Computed values

| Crystal | Space group | System | Theory | Remark | Result | lab value |
|---|---|---|---|---|---|---|
| 1T-germanium diselenide | P-3m1, No. 164 | keeping the SnSe2 lattice | rev-vdW-DF2 | doubtful | DOS within ~0.2 eV of EF 0.332 states/eV per atom | - |
| CrS4Ta | Cmmm, No. 65 | [010] axis strained uniaxially by -0.75% | GGA-PBEsol | - | DOS within ~0.2 eV of EF 0.417 states/eV per atom; spin polarization near EF 36.52 %; maximum spin magnetic moment on a single atom 2.384 Bohr magnetons; strain energy 0.682 meV/atom; tension-positive uniaxial stress -1.466 GPa | - |
| CuVTeSe | Pmm2 | - | RPBE | - | DOS within ~0.2 eV of EF 0.405 states/eV per atom; average vF 2.699 10⁵ m/s; spin polarization near EF 99.98 %; maximum spin magnetic moment on a single atom 1.953 Bohr magnetons | - |
| Ge6PbSi | Amm2, No. 38 | [010] axis strained uniaxially by -0.8% | SCAN | doubtful: the k-mesh, or the interpolation on it, may be too coarse | DOS within ~0.2 eV of EF 0.063 states/eV per atom | - |
| Cd3In | Immm, No. 71 | - | PBE+D3(BJ) | - | DOS within ~0.2 eV of EF 0.333 states/eV per atom; average vF 12.04 10⁵ m/s | - |
| CoPt2Ni2 | Imm2 | - | r²SCAN+rVV10 | - | DOS within ~0.2 eV of EF 0.930 states/eV per atom; spin polarization near EF -66.74 %; maximum spin magnetic moment on a single atom 2.084 Bohr magnetons | - |
| BNbRe | Fmmm, No. 69 | [001] axis strained uniaxially by +3% | GGA-PBEsol | - | DOS within ~0.2 eV of EF 0.666 states/eV per atom; strain energy 13.55 meV/atom; tension-positive uniaxial stress 11.97 GPa | - |
| CoMo3Ru3 | R3m, No. 160 | - | GGA-PBEsol | - | DOS within ~0.2 eV of EF 1.153 states/eV per atom; spin polarization near EF -11.74 %; maximum spin magnetic moment on a single atom 0.795 Bohr magnetons | - |
| MnIrB2P2 | P1 | - | GGA-PBE | doubtful | DOS within ~0.2 eV of EF 0.188 states/eV per atom | - |
| HfSiTe | - | sheet | WC | doubtful | DOS within ~0.2 eV of EF 0.315 states/eV per atom | - |
| CoRh | Cmmm, No. 65 | - | LDA | - | DOS within ~0.2 eV of EF 1.998 states/eV per atom; average vF 2.766 10⁵ m/s; spin polarization near EF -45.99 %; maximum spin magnetic moment on a single atom 1.622 Bohr magnetons | - |
| ordered Hf0.5Zr0.5Si | Cmmm, No. 65 | keeping the HfTiSi2 lattice | GGA-PBE | - | DOS within ~0.2 eV of EF 0.411 states/eV per atom; average vF 4.937 10⁵ m/s | - |
| Mn2SbSe5V | - | ultrathin sheet | GGA-PBE | - | DOS within ~0.2 eV of EF 0.512 states/eV per atom; spin polarization near EF 58.01 %; maximum spin magnetic moment on a single atom 4.050 Bohr magnetons | - |
| TiSSe | - | sheet, +1.5% uniaxial strain in its plane, at right angles to a shortest lattice vector | GGA-PBEsol | - | DOS within ~0.2 eV of EF 0.251 states/eV per atom; strain energy 1.082 meV/atom; uniaxial membrane stress (negative in compression) 0.914 N/m | - |
| Bi2FeO6Ru | C2/m, No. 12 | 4.5 GPa | GGA-PBEsol | - | DOS within ~0.2 eV of EF 0.650 states/eV per atom; spin polarization near EF -33.25 %; maximum spin magnetic moment on a single atom 2.537 Bohr magnetons | - |
| cobalt | Fm-3m, No. 225 | [111] axis strained uniaxially by +1.5% | revPBE | - | DOS within ~0.2 eV of EF 1.167 states/eV per atom; average vF 3.732 10⁵ m/s; spin polarization near EF -73.90 %; maximum spin magnetic moment on a single atom 1.753 Bohr magnetons | Co (cubic close-packed (fcc), nanocrystalline, Fm-3m): ordered moment = 1.8 μB (film, 21.6 nm, for Co, 300 K, SQUID magnetometry) |